Calculated properties

ScSb3Se3Te3 in Cm, monoclinic (P = 3 GPa) was studied in DFT-LDA, where its volume equals 26.1 Å³ per atom.

ordered Mg0.5Hg0.5ClBr in Cm, monoclinic was studied in PBE+D3(BJ), where its volume equals 26.3 Å³ per atom.

Within GGA-PBEsol, SrAg2BiP (strontium silver bismuth phosphide) in I4mm, tetragonal is found to have a volume of 23.3 Å³ per atom.

Within PET-OMat-S (machine-learned potential), hexagonal diamond Si (uniaxially strained by +0.5% along [1-100]) is found to have a volume of 20.5 Å³ per atom. In experiments on unstrained Si (Fd-3m), the volume is 20.02 Å³/atom (300 K, diffraction).

4H-Cu in P63/mmc, hexagonal (uniaxially strained by +0.5% along [11-20]) was studied in EAM (force field), where its volume equals 12.1 Å³ per atom. In experiments on unstrained Cu (Fm-3m), the volume is 11.60 Å³/atom (diffraction).

Nd2O2S in P-3m1, trigonal was studied in MACE-MPA-0 (machine-learned potential), where its volume equals 18.7 Å³ per atom. In the lab, it shows a volume of 18.31 Å³/atom (diffraction).

ZrTi2VSi4 (zirconium titanium vanadium silicide) in Pmmm, orthorhombic (P = 12 GPa) was studied in PET-OMAD-S (machine-learned potential), where its volume equals 13.5 Å³ per atom.

Sr2SnPbO6 (strontium tin lead oxide) in P4/mmm, tetragonal (P = 6 GPa) was studied in SevenNet-l3i5 (machine-learned potential), where its volume equals 14.2 Å³ per atom.

beta-Sn3N4 (relaxed from P63) was studied in r2SCAN+D3(BJ)+SOC, where its volume equals 16.5 Å³ per atom.

face-centered cubic Pd was studied in GGA-PBE, where its volume equals 15.3 Å³ per atom. In experiments on Pd (Fm-3m), the volume is 14.75 Å³/atom (diffraction).

ordered In0.2Ga0.8Sb in R3m, rhombohedral (ε_biax = -2% in the (0001) plane) was studied in PET-OMat-S (machine-learned potential), where its volume equals 30.4 Å³ per atom.

ordered In0.75Ga0.25Se0.5S0.5 in P3m1, trigonal (ε_biax = -4.5% in the (0001) plane) was studied in PET-OMAD-S+D3(BJ) (machine-learned potential), where its volume equals 23.4 Å³ per atom.

Within GGA-PBEsol, Y3AlO6 (yttrium aluminum oxide) in R3, rhombohedral (uniaxially strained by -3.6% along [11-20]) is found to have a volume of 12.4 Å³ per atom.

Within PBE+D3(BJ), Nb2WMoSe8 in Pmm2 (-2.25% uniaxial strain along [001]) is found to have a volume of 20.1 Å³ per atom.

Within DFT-LDA, cubic GeS in Fm-3m, cubic is found to have a volume of 18.5 Å³ per atom. In the lab, GeS (Pnma) shows a volume of 20.48 Å³/atom (diffraction).

Within MACE-MPA-0 (machine-learned potential), HfTa3Se8 (hafnium tantalum selenide) in I-42m, tetragonal is found to have a volume of 22.3 Å³ per atom.